Calculated properties

With r2SCAN, we obtain for orthorhombic GaNNb3 (Cmcm) (-1.6% (001) biaxial strain) a unit-cell edge length a of 3.247 Å, a lattice parameter b of 10.39 Å, a c-axis lattice parameter of 8.431 Å, a calculated density of 8.461 g/cm3, a ⟨dNN⟩ of 2.263 Å and a minimum first-shell coordination distance d_min of Nb of 2.158 Å.
Calculations on orthorhombic Na2Se3Si (Cmc21) with HSE06 yield a unit-cell edge length a of 13.58 Å, a lattice parameter b of 8.098 Å, a c-axis lattice parameter of 6.080 Å, a calculated density of 3.089 g/cm3, a ⟨dNN⟩ of 2.473 Å and a minimum first-shell coordination distance d_min of Na of 2.924 Å.
Calculations on tetragonal BiFeO3 (bismuth ferrite) (P4mm) with r²SCAN+rVV10 yield a unit-cell edge length a of 3.713 Å, a c-axis lattice parameter of 4.694 Å, a calculated density of 8.026 g/cm3 and a ⟨dNN⟩ of 1.984 Å. When BiFeO3 (phase not stated) is measured, the density is 8.38 g/cm³ (ceramic, X-ray density, nominal composition, minor impurity phases present, X-ray diffraction).
Calculations on NbS2 (R3m) with r²SCAN+D3(BJ) yield a unit-cell edge length a of 3.347 Å, a c-axis lattice parameter of 35.39 Å, a calculated density of 4.555 g/cm3, a ⟨dNN⟩ of 2.469 Å and a min. NN distance for Nb of 2.466 Å. In the lab, NbS2 (phase not stated) shows a density of 4.4 g/cm³.
Calculations on B19 IrMo with r2SCAN yield a unit-cell edge length a of 4.433 Å, a lattice parameter b of 2.763 Å, a c-axis lattice parameter of 4.831 Å, a calculated density of 16.17 g/cm3, a ⟨dNN⟩ of 2.716 Å and a min. NN distance for Ir of 2.716 Å. When it is measured, a = 4.429, b = 2.752, c = 4.804 Å (diffraction, on the paper's own axes).
Calculations on rhombohedral AlGaO2Zr12 (R-3) (+1.5% (0001) biaxial strain) with r2SCAN yield a unit-cell edge length a of 8.603 Å, a c-axis lattice parameter of 15.08 Å, a calculated density of 6.305 g/cm3, a ⟨dNN⟩ of 2.386 Å, a minimum first-shell coordination distance d_min of O of 2.283 Å and a longest O–neighbour distance in the first coordination sphere of 2.286 Å.
Calculations on PbSnTeSe (Pmm2) (-1% uniaxial strain along [100]) with HSE06 yield a unit-cell edge length a of 4.369 Å, a lattice parameter b of 6.284 Å, a c-axis lattice parameter of 9.164 Å, a calculated density of 7.029 g/cm3, a ⟨dNN⟩ of 2.994 Å and a minimum first-shell coordination distance d_min of Te of 3.060 Å.
With PBEsol, we obtain for tetragonal AsCe2Cl2I (P4mm) (+1% strain applied along the [001] axis) a unit-cell edge length a of 4.333 Å, a c-axis lattice parameter of 7.971 Å, a calculated density of 6.136 g/cm3, a ⟨dNN⟩ of 2.979 Å, a minimum first-shell coordination distance d_min of Cl of 2.911 Å and a longest Cl–neighbour distance in the first coordination sphere of 3.064 Å.
With PBEsol, we obtain for tetragonal CdS2Zn (P-4m2) (+1.6% (110) biaxial strain) a unit-cell edge length a of 3.920 Å, a c-axis lattice parameter of 11.50 Å, a calculated density of 4.548 g/cm3, a ⟨dNN⟩ of 2.411 Å, a minimum first-shell coordination distance d_min of Cd of 2.516 Å and a longest Cd–neighbour distance in the first coordination sphere of 2.520 Å.
With r2SCAN, we obtain for trigonal F6InMnV (P312) (-3.6% strain applied along the [11-20] axis) a unit-cell edge length a of 5.552 Å, a c-axis lattice parameter of 5.777 Å, a calculated density of 3.720 g/cm3, a ⟨dNN⟩ of 2.050 Å, a minimum first-shell coordination distance d_min of V of 1.928 Å and a longest V–neighbour distance in the first coordination sphere of 1.979 Å.
Calculations on monoclinic CaClI (C2/m) with r²SCAN+D3(BJ) yield a unit-cell edge length a of 13.92 Å, a lattice parameter b of 4.322 Å, a c-axis lattice parameter of 7.340 Å, a calculated density of 3.262 g/cm3, a ⟨dNN⟩ of 2.866 Å and a β (conventional cell) of 111.1 °.
With r2SCAN, we obtain for Pb4HgS5 (R-3m) a unit-cell edge length a of 4.174 Å, a c-axis lattice parameter of 50.60 Å, a calculated density of 7.765 g/cm3 and a ⟨dNN⟩ of 2.927 Å.